Calculated properties

With HSEsol, we obtain for orthorhombic Ta₆NbMo₅ in Immm an average volume per atom of 16.4 Å3/atom.
Calculations on trigonal Cu₂SnBi in P3m1 with SevenNet-l3i5 (machine-learned potential) yield an average volume per atom of 20.7 Å3/atom.
Calculations on Pd3Fe2Co in Cm with MACE-MPA-0 (machine-learned potential) yield an average volume per atom of 13.9 Å3/atom.
Calculations on Ba2PtCu in R3m with hybrid DFT (HSE06) yield an average volume per atom of 37.9 Å3/atom.
Calculations on tetragonal BePb₃S₄ in I4̄2m with DFT-PBEsol yield an average volume per atom of 28.0 Å3/atom.
With hybrid DFT (HSE06), we obtain for rhombohedral ordered W₀.₅Mo₀.₅O₃ in R3m an average volume per atom of 14.0 Å3/atom.
Calculations on orthorhombic V₆MoFe in Cmmm with DFT (r2SCAN) yield an average volume per atom of 13.0 Å3/atom.
Measurements on SnSe2 (P-3m1) find a volume of 25.73 Å³/atom (diffraction). With DFT-PBEsol, we obtain for monoclinic SnSe₂ in C2/c an average volume per atom of 31.4 Å3/atom.
Calculations on trigonal Ga₂Al₄AsBi₅ in P3m1 with PET-OMAD-S (machine-learned potential) yield an average volume per atom of 30.2 Å3/atom.
With HSE06+D3, we obtain for LiH3N3C3Se3Cl in R3m (at 4 GPa) an average volume per atom of 15.4 Å3/atom.
Calculations on tetragonal Cs₂Sr₂PAs in P4mm (-0.75% (001) biaxial strain) with DFT-PBEsol yield an average volume per atom of 38.3 Å3/atom.
Calculations on monoclinic C₄H₁₀F₄PbS₂ in P2₁/c with r²SCAN+D3(BJ) yield an average volume per atom of 10.6 Å3/atom.